Computed values

When Al13Fe4 (C2/m) is measured, a = 15.495, b = 8.084, c = 12.491 Å (monoclinic, powder XRD, on the paper's own axes). Within rVV10, θ-Al₁₃Fe₄ (space group C2/m, No. 12) is found to have an a-axis lattice constant of 15.463 angstrom, a cell length b of 8.036 angstrom, a c-axis length of 12.440 angstrom and a lattice angle β of 107.72 °.
Measurements on BaHo2CuO5 (Pnma) find a = 12.182, b = 5.663, c = 7.134 Å (diffraction, on the paper's own axes). Within HSE06+D3, BaHo2CuO5 (space group Pnma) is found to have an a-axis lattice constant of 11.980 angstrom, a cell length b of 5.578 angstrom and a c-axis length of 7.018 angstrom.
When KF (Fm-3m) is measured, a = 5.33 Å. Within vdW-DF2, KF (space group Fm-3m) is found to have an a-axis lattice constant of 5.393 angstrom.
Within PBE0, CuHgSe₂O₆ (space group P2₁/c, No. 14) is found to have an a-axis lattice constant of 7.566 angstrom, a cell length b of 10.758 angstrom, a c-axis length of 7.567 angstrom and a lattice angle β of 95.41 °.
As measured, CrB2 (P6/mmm) has a = 2.969 Å (hexagonal). Within r2SCAN, AlB2-type chromium diboride (space group P6/mmm, No. 191) is found to have an a-axis lattice constant of 2.965 angstrom and a c-axis length of 3.081 angstrom.
Experimentally, AuRbI3 (C2/m) has a = 13.447, b = 7.873, c = 8.767 Å (single crystal, 200 K, single-crystal X-ray diffraction, on the paper's own axes). AuRbI₃ (space group C2/m, No. 12) was studied in r2SCAN+D3, where its a-axis lattice constant equals 13.393 angstrom, its cell length b equals 7.928 angstrom, its c-axis length equals 8.649 angstrom and its lattice angle β equals 118.65 °.
In experiments on CoSc2 (I4/mcm), a = 6.377, c = 5.618 Å (X-ray diffraction). Within r2SCAN+D4, CoSc₂ (space group I4/mcm, No. 140) is found to have an a-axis lattice constant of 6.302 angstrom and a c-axis length of 5.603 angstrom.
In the lab, KN3 (I4/mcm) shows a = 6.106, c = 7.07 Å. Within HSEsol, tetragonal KN3 (space group I4/mcm) is found to have an a-axis lattice constant of 6.051 angstrom and a c-axis length of 7.026 angstrom.